We ran SevenNet-l3i5 (machine-learned potential) on MnNiP2 in P-3m1 and found that its enthalpy of formation is -0.5 eV atom⁻¹.

We ran DFT-PBE on InKS₂ in R3̄m and found that its reciprocal of the direction-averaged inverse hole effective mass is 0.691 mₑ.

We ran SevenNet-0 (machine-learned potential) on ZrAl₂PbO₆ in Imm2 and found that its enthalpy of formation is -2.6 eV atom⁻¹.

When ordered AlAs₀.₅Sb₀.₅ in R3m (biaxially strained by +2.4% in the (101̄0) plane) is calculated with DFT-PBE, the unit-cell edge length c is 21.27 angstrom, the ρ is 3.752 g/cm^3, the mean nearest-neighbour (NN) spacing is 2.566 angstrom, the d_min(Sb–first shell) is 2.650 angstrom, the longest Sb–neighbour distance in the first coordination sphere is 2.740 angstrom and the strain along the (101̄0) plane normal is -1.439 %.

When LiGaO₂ (lithium gallate) in P4/mmm (uniaxially strained by +0.8% along [001]) is calculated with DFT (LDA) (remark: without LO-TO splitting), the maximum zone-center phonon frequency (no LO-TO splitting) is 666 cm-1.

We ran DFT-PBEsol on B₃N₂P in Cm (uniaxially strained by -1.2% along [010]) and found that its lattice parameter along the a axis is 10.19 angstrom, its b is 2.728 angstrom, its unit-cell edge length c is 6.773 angstrom, its ρ is 3.356 g/cm^3, its mean nearest-neighbour (NN) spacing is 1.634 angstrom and its d_min(B–first shell) is 1.546 angstrom.

When Ga₄PAs₂Sb in Amm2 is calculated with vdW-DF2, the enthalpy of formation is -0.3 eV atom⁻¹.

We ran DFT-PBE on Mg₂SnO₄ (magnesium orthostannate) in Pbam and found that its ρ is 4.768 g/cm^3, its mean nearest-neighbour (NN) spacing is 2.052 angstrom, its lattice parameter along the a axis is 5.214 angstrom, its b is 9.939 angstrom, its unit-cell edge length c is 3.109 angstrom and its shortest Sn nearest-neighbor distance is 2.089 angstrom. In experiments on Mg2SnO4 (spinel, Fd-3m), the density is 4.864 g/cm³ (X-ray density).

When ordered Hf₀.₂₅Ti₀.₇₅O₂ in P2/m (biaxially strained by -1.2% in the (001) plane) is calculated with DFT-PBE, the lattice parameter along the a axis is 4.635 angstrom, the b is 3.012 angstrom, the unit-cell edge length c is 9.528 angstrom, the ρ is 5.619 g/cm^3, the mean nearest-neighbour (NN) spacing is 1.980 angstrom and the d_min(Ti–first shell) is 1.967 angstrom.

We ran DFT-PBE on TiZrHf₂S₈ in I4̄2m (remark: doubtful) and found that its CBM effective mass is 0.48 mₑ.

When Al₂GaScN₄ in P4mm (uniaxially strained by -2% along [100]) is calculated with DFT-PBE (remark: without LO-TO splitting), the maximum zone-center phonon frequency (no LO-TO splitting) is 723 cm-1.

We ran DFT-PBEsol on ordered Mg₀.₅Hg₀.₅Se in P4̄m2 and found that its reciprocal of the direction-averaged inverse hole effective mass is 0.170 mₑ.

We ran DFT-PBE on HfTiZr2O8 in I-42m (+0.75% biaxial strain in the (110) plane) and found that its lattice parameter along the a axis is 5.057 angstrom, its unit-cell edge length c is 10.59 angstrom, its ρ is 6.585 g/cm^3, its mean nearest-neighbour (NN) spacing is 1.987 angstrom, its d_min(O–first shell) is 1.854 angstrom and its longest O–neighbour distance in the first coordination sphere is 2.239 angstrom.

We ran SevenNet-l3i5 (machine-learned potential) on hcp gold (+1% biaxial (112̄0) strain at constant perpendicular cell length) and found that its strain energy per atom is 3.023 meV per atom and its average in-plane normal stress (+ tensile, − compressive) is 2.590 GPa.

We ran DFT-PBE on WVZr in Imma (biaxially strained by -0.5% in the (001) plane) and found that its DOS near EF (about ±0.2 eV) is 1.188 states/eV per atom, its strain energy per atom is 0.583 meV per atom and its average in-plane normal stress (+ tensile, − compressive) is -1.055 GPa.

When Ba2FeTaO6 in P4/mmm (at 12 GPa) is calculated with hybrid DFT (HSE06), the maximum local spin moment is 4.216 μ_B.

We ran DFT-PBE on a sheet of SnO (tin monoxide) and found that its E_vac − E_VBM is 5.1 eV.

We ran DFT-PBEsol on Al₂GaLuO₆ in C2/m and found that its V/N is 11 Å3/atom.

We ran PET-OMAD-S+D3(BJ) (machine-learned potential) on HfSSe in C2/m (+0.75% shear strain between [010] and [001]) (remark: without LO-TO splitting) and found that its maximum zone-center phonon frequency (no LO-TO splitting) is 307 cm-1.

When Sr₅Si₃ in I4/mcm is calculated with PET-OMat-S (machine-learned potential), the V/N is 33 Å3/atom. Experimentally, it has a volume of 32.17 Å³/atom (298 K, diffraction).

We ran DFT-PBEsol on Co₂PtPbO₄ in P2/m and found that its enthalpy of formation is -0.9 eV atom⁻¹.

When ordered InP₀.₅Sb₀.₅ in P4̄m2 (P4̄m2 configuration, 33% heteroatomic pairs) is calculated with PET-OMAD-S (machine-learned potential), the energy difference ΔE with respect to the Pmm2 ordered configuration is -2.817 meV per atom.

We ran PET-OMat-S (machine-learned potential) on Al₃CuAg in P3m1 and found that its lowest q = 0 optical phonon frequency ν_opt (minus sign if imaginary) is 36.39 cm-1.

We ran rev-vdW-DF2 on VPbS2 in P63/mmc (-3% biaxial strain in the (11-20) plane, other dimensions held) (remark: doubtful) and found that its DOS near EF (about ±0.2 eV) is 0.317 states/eV per atom.

We ran DFT-PBEsol on Sn₂Pb₃Se₂Te₃ in I4mm (remark: doubtful: the gap is so narrow that the bands may be inverted) and found that its reciprocal of the direction-averaged inverse hole effective mass is 0.144 mₑ.

We ran DFT-PBEsol on L12 NiAu₃ (under an applied pressure of 2 GPa) and found that its lattice parameter along the a axis is 3.957 angstrom, its ρ is 17.41 g/cm^3, its mean nearest-neighbour (NN) spacing is 2.798 angstrom, its d_min(Au–first shell) is 2.798 angstrom, its longest Au–neighbour distance in the first coordination sphere is 2.798 angstrom and its ΔV/V is -1.060 %.

We ran DFT (r2SCAN) on CaIn2Si2 in P4mm (+1% biaxial strain in the (001) plane) and found that its lattice parameter along the a axis is 4.431 angstrom, its unit-cell edge length c is 7.196 angstrom, its ρ is 3.831 g/cm^3, its mean nearest-neighbour (NN) spacing is 2.792 angstrom, its d_min(Si–first shell) is 2.701 angstrom and its longest Si–neighbour distance in the first coordination sphere is 3.241 angstrom.

We ran DFT (LDA) on BiCsO₃ in Pm3̄m and found that its longitudinal sound velocity vl (polycrystalline) is 4.776 km/s, its isotropic aggregate VS is 2.887 km/s and its ΘD (elastic) is 374.9 K.

We ran DFT-PBEsol on Co₄Fe in C2/m (uniaxially strained by +2% along [100]) and found that its V/N is 11 Å3/atom.

We ran PBEsol+D3 on CuSbBr₄ in P2/m (remark: doubtful) and found that its reciprocal of the direction-averaged inverse hole effective mass is 1.068 mₑ.

When TiCuLi₂NaSe₄ in P4̄2m (-3% biaxial (001) strain at constant perpendicular cell length) is calculated with hybrid DFT (HSE06), the calculated band-gap energy is 2.6 eV.

When Al₃Ga₄As₇ in Cm (Cm configuration, 43% heteroatomic pairs) is calculated with DFT-PBEsol (remark: doubtful: it includes the strain energy of another functional's geometry), the enthalpy of formation is -0.4 eV atom⁻¹.